Q: What does PBEsol give for tetragonal KLaZr2O6 (I-42m, #121) ((001) biaxial strain, ε = +1.2%)?
A: The volume is 13.9 Å³/atom.

Q: What does r2SCAN+rVV10 give for Sr2ZrTiO6 (I4/m) (at 6 GPa)?
A: The volume is 12.4 Å³/atom.

Q: What does BLYP give for trigonal Ta6CN2 (P312, #149) ((10-10) biaxial strain, ε = +0.8%)?
A: The volume is 14.2 Å³/atom.

Task: estimate the PBE result for hexagonal ordered InGa0.5Al0.5O3 (P-6m2, #187) (P = 3 GPa).
Answer: volume 11.4 Å³/atom

Task: estimate the SevenNet-l3i5 (machine-learned potential) result for orthorhombic CrMoC2 (Pmm2, #25).
Answer: volume 9.5 Å³/atom

Q: What does PBEsol give for cubic Zr3SiO8 (P-43m, #215) ([110] axis strained uniaxially by +1.2%)?
A: The volume is 10.5 Å³/atom.

In the lab, unstrained MgTe2 (Pa-3) shows a volume of 28.89 Å³/atom (diffraction).
Task: estimate the PBEsol result for pyrite-type magnesium ditelluride (Pa-3, #205) ((111) biaxial strain, ε = -1.5%).
Answer: volume 28.0 Å³/atom

Experiment gives Se (P21/c) a volume of 28.47 Å³/atom (173 K, diffraction).
Q: What does PET-OMat-S (machine-learned potential) give for monoclinic selenium (Se) (C2/m, #12)?
A: The volume is 23.9 Å³/atom.